DFT results

rock salt hafnium carbide, (001) facet, 4.6 Å film; WC; WF: 2.94 eV [expt.: HfC (Fm-3m): work function 4.63 eV]
Ru2ZnSi (space group P4/mmm), (110) facet, 4.1 Å film; DFT-PBEsol; WF: 4.78 eV
CoFe (space group R-3m), (11-20) surface, 8.9 Å film; DFT-PBE; WF: 4.18 eV
Sb2Se3, As substituting for Se (site 2 of 3) in a sheet, 16.7% As; DFT (LDA) (remark: doubtful); WF: 4.95 eV
KTiS2 (space group R-3m), (11-20) surface, 7.3 Å film; DFT-PBE; WF: 2.94 eV
PtNiAlAs (space group Pmn2_1), (100) facet, 3.7 Å film; DFT-PBE; WF: 4.29 eV
NbWO4, (100) film, about 10 Å thick ({110} on the underlying tetragonal axes), with Se for the outermost O; PBEsol+D3(BJ)-ATM+SOC; WF: 4.52 eV
LaRh2InSb (space group I4mm), (100) facet, 4.4 Å film; DFT-PBEsol; WF: 4.06 eV
W2MoReSe4S4, sheet; DFT-PBEsol; WF: 3.85 eV
WMo2 (space group Fmmm), (001) facet, 13.4 Å film; rev-vdW-DF2; WF: 4.72 eV
niobium disulfide (NbS2) (space group P4_2/mnm), (100) facet, 6.0 Å film; DFT-PBEsol; WF: 5.07 eV
ferrite (iron), (111) facet, 4.9 Å film; DFT-PBEsol; WF: 3.99 eV [expt.: work function 4.81 eV (bcc, single crystal, (111) face, photoemission)]
Ti3Sn (space group Cmcm), (001) facet, 7.0 Å film; DFT-PBE; WF: 4.22 eV
zinc (Zn), (10-10) film, about 12 Å thick; DFT-PBE; WF: 4.16 eV
WMo (space group Cmmm), (010) facet, 9.0 Å film; DFT-PBE; WF: 4.72 eV
CrB-type vanadium monoboride, (001) facet, 8.9 Å film; DFT (LDA); WF: 4.31 eV
MoIr (space group R-3m), (10-10) facet, 6.3 Å film; RPBE; WF: 4.46 eV
AgCuIn4 (space group I422), (100) facet, 6.8 Å film; DFT-r2SCAN; WF: 4.24 eV
Mn2AlSb, (100) film, about 10 Å thick (on the ordered crystal's own axes); DFT-PBE; WF: 4.26 eV
Ru2GeSi (space group P2_1), (001) facet, 9.5 Å film; DFT-PBEsol; WF: 4.64 eV
AuCuSb (space group Pmm2), (010) surface, 10.5 Å film; r2SCAN+SOC; WF: 4.83 eV
WSiGe (space group Pmmn), (010) facet, 8.0 Å film; DFT-r2SCAN; WF: 4.57 eV
Pt2SSe2Te (space group P3m1), sheet, 3 layers; vdW-DF-cx (remark: doubtful); WF: 4.87 eV
Ni2GeSi (space group Pmc2_1), (010) facet, 5.6 Å film; DFT-PBEsol; WF: 4.51 eV